First-principles data

According to HSE06 hybrid DFT, TaRuFeAl (F4̄3m, no. 216) (remark: without LO-TO splitting) has a top optical phonon of 326 cm-1.

At the PET-OMAD-S (machine-learned potential) level, NbPt (Pm-3m) (remark: without LO-TO splitting) shows a top optical phonon of 60 cm-1.

According to SevenNet-0 (machine-learned potential), NiCu₁₅ (P6̄m2, no. 187) (remark: without LO-TO splitting) has a top optical phonon of 240 cm-1.

According to SevenNet-l3i5 (machine-learned potential), Cu12In3Sn (P4/mmm) (remark: without LO-TO splitting) has a top optical phonon of 192 cm-1.

At the DFT (PBEsol) level, K2Te5 (C2/m) (remark: without LO-TO splitting) shows a top optical phonon of 143 cm-1.

At the MACE-MPA-0+D3(BJ) (machine-learned potential) level, K₂BiSbO₄ (C2, no. 5) (remark: without LO-TO splitting) shows a top optical phonon of 566 cm-1.

According to MACE-MPA-0 (machine-learned potential), CoAlGe (P4/nmm, no. 129) (remark: without LO-TO splitting) has a top optical phonon of 327 cm-1.

According to PET-MAD-S 1.6 (machine-learned potential), ordered GeS₀.₂₅Se₀.₅Te₀.₂₅ (R3m, no. 160) (remark: without LO-TO splitting) has a top optical phonon of 253 cm-1.

According to PET-OMat-S (machine-learned potential), In₂S₂Se (I4₁md, no. 109) (remark: without LO-TO splitting) has a top optical phonon of 322 cm-1.

Measurements on Ba2MnWO6 (Fm-3m) find a highest zone-centre phonon of 810 cm⁻¹ (powder, Raman). At the LDA+U level, double perovskite Ba2MnWO6 (Fm-3m) (remark: not the ground state; without LO-TO splitting) shows a top optical phonon of 835 cm-1.

At the DFT (PBEsol) level, Ge5C3 (P-4m2) (remark: without LO-TO splitting) shows a top optical phonon of 740 cm-1.

At the DFT (PBEsol) level, ordered Na₀.₅Li₀.₅NbSe₂ (P3̄m1, no. 164) (remark: without LO-TO splitting) shows a top optical phonon of 368 cm-1.

According to PET-MAD-S 1.6 (machine-learned potential), TaMoW₄ (C2/m, no. 12) (remark: without LO-TO splitting) has a top optical phonon of 229 cm-1.

According to rVV10, C₂H₁₂F₆N₆Ti (C2/m, no. 12) (at 8 GPa) (remark: without LO-TO splitting) has a top optical phonon of 3572 cm-1.

At the DFT (PBEsol) level, NaAc₂FeSe₆ (Fm3̄m, no. 225) (remark: without LO-TO splitting) shows a top optical phonon of 316 cm-1.

According to EAM (force field), Ti₃Mo₅ (Cmmm, no. 65) (remark: without LO-TO splitting) has a top optical phonon of 304 cm-1.

According to MACE-MPA-0 (machine-learned potential), YSc4Pt5 (P4/mmm) (remark: without LO-TO splitting) has a top optical phonon of 251 cm-1.

According to DFT (PBEsol), NbCoNiAl (F4̄3m, no. 216) (remark: without LO-TO splitting) has a top optical phonon of 314 cm-1.

At the DFT (PBEsol) level, Ta2O5 (I4/mmm) (remark: without LO-TO splitting) shows a top optical phonon of 1044 cm-1.

At the DFT (PBEsol) level, Zr₄O₂SbS (P6̄m2, no. 187) (remark: without LO-TO splitting) shows a top optical phonon of 414 cm-1.

At the DFT (PBEsol) level, ZnSnO3 (R32) (remark: without LO-TO splitting) shows a top optical phonon of 642 cm-1.

At the DFT (PBEsol) level, Sc2MnCdC (P4/mmm) (remark: not the ground state; doubtful; without LO-TO splitting) shows a top optical phonon of 726 cm-1.

At the GFN1-xTB (tight binding) level, ZrIr₇ (Fm3̄m, no. 225) (remark: without LO-TO splitting) shows a top optical phonon of 201 cm-1.

At the PET-OMat-S (machine-learned potential) level, LaPt₂SbAs (P4/nmm, no. 129) (remark: without LO-TO splitting) shows a top optical phonon of 204 cm-1.